[DFT (r2SCAN)] V6C5 (P3112): magnetic moment per atom = 0.00 μ_B/atom
[DFT (r2SCAN)] Ga2AgPd (C2/m): E_f = -0.31 eV/atom
[r2SCAN+U] AlMo2B3O9 (C2/c): density = 4.65 g/cm³, signed distance to the hull of all other phases (positive above) = 25 meV atom⁻¹
[DFT (r2SCAN)] Mn2NbC2 (R-3m): maximum local magnetic moment = 2.39 Bohr magnetons, magnetisation μ0M = 1.03 T, absolute spin polarisation at the Fermi level = 12 %, energy of the lowest non-ferromagnetic order relative to the ferromagnetic state = 46 meV per magnetic atom
[DFT (r2SCAN)] K3NaAg4N4O12F4 (Pm), (010) face: surface energy per unit area = 0.20 J/m^2
[r2SCAN+rVV10] AgSiTe2 (P4/nmm): E_f = 0.08 eV/atom
[DFT (r2SCAN)] Zr3O (P-31m): volume = 18.1 Å3/atom; vs experimental value: Zr3O (R-3c): volume = 17.83 Å³/atom (diffraction)
[DFT (r2SCAN)] ZnCdSb2 (P21/m): volume = 29.5 Å3/atom
[hybrid DFT (HSE06)] Rb12GaGe4NbS18 (Cm): calculated band gap = 1.61 eV
[HSEsol] Na2KSb (Pmmn): calculated minimum direct band gap = 0.86 eV, calculated band gap with SOC = 0.74 eV, density = 2.57 g/cm³, signed distance to the hull of all other phases (positive above) = 29 meV atom⁻¹; vs experimental value: Na2KSb (Fm-3m): band gap = 1.0 eV; Na2KSb (cubic, AlCu2Mn type, Fm-3m): band gap = 1.0 eV (p-type)
[DFT (r2SCAN)] CdK4Rb2P2Te (R-3m): density = 2.58 g/cm³, signed distance to the hull of all other phases (positive above) = 14 meV atom⁻¹, cohesive energy per atom = 2.19 eV/atom
[r2SCAN+rVV10] CrMn2SbS6 (Cm): density = 3.98 g/cm³, signed distance to the hull of all other phases (positive above) = 64 meV atom⁻¹, cohesive energy per atom = 3.95 eV/atom, electronic DOS g(EF) = 0.11 per eV per atom
[DFT (r2SCAN)] AlBeRh2 (P4/mmm): density = 8.45 g/cm³, signed distance to the hull of all other phases (positive above) = -10 meV atom⁻¹, cohesive energy per atom = 5.50 eV/atom, electronic DOS g(EF) = 0.23 per eV per atom
[r2SCAN+rVV10] NiAg4Te4 (P21/m): magnetic moment per atom = 0.00 μ_B/atom
[DFT (r2SCAN)] Zn2Re6TaZr3 (P3m1): magnetic moment per atom = 0.00 μ_B/atom
[r2SCAN+U] NiAl2O5 (P4/mmm): magnetic moment per atom = 0.33 μ_B/atom
[r2SCAN+rVV10] TaScO3S (P-1): volume = 13.3 Å3/atom
[DFT (r2SCAN)] WCuO3 (Cmmm), without spin polarization: density = 7.08 g/cm³, cohesive energy per atom = 5.84 eV/atom, electronic DOS g(EF) = 0.105 per eV per atom
[r2SCAN+rVV10] Sn3Zn3P4 (P-1): density = 4.79 g/cm³, signed distance to the hull of all other phases (positive above) = 28 meV atom⁻¹, cohesive energy per atom = 3.16 eV/atom, electronic DOS g(EF) = 0.02 per eV per atom
[r2SCAN+rVV10] PtInS4 (P-3): volume = 22.8 Å3/atom
[DFT (r2SCAN)] WZrBaN4 (P21): magnetic moment per atom = 0.00 μ_B/atom
[DFT (r2SCAN)] CaTiN2 (Pmmn): density = 3.60 g/cm³, signed distance to the hull of all other phases (positive above) = -93 meV atom⁻¹, cohesive energy per atom = 5.73 eV/atom
[DFT (r2SCAN)] AlSr2S3 (P2/c): density = 3.23 g/cm³, signed distance to the hull of all other phases (positive above) = 313 meV atom⁻¹, cohesive energy per atom = 4.39 eV/atom
[r2SCAN+rVV10] Y2ZrGeSe6 (R-3m): volume = 26.4 Å3/atom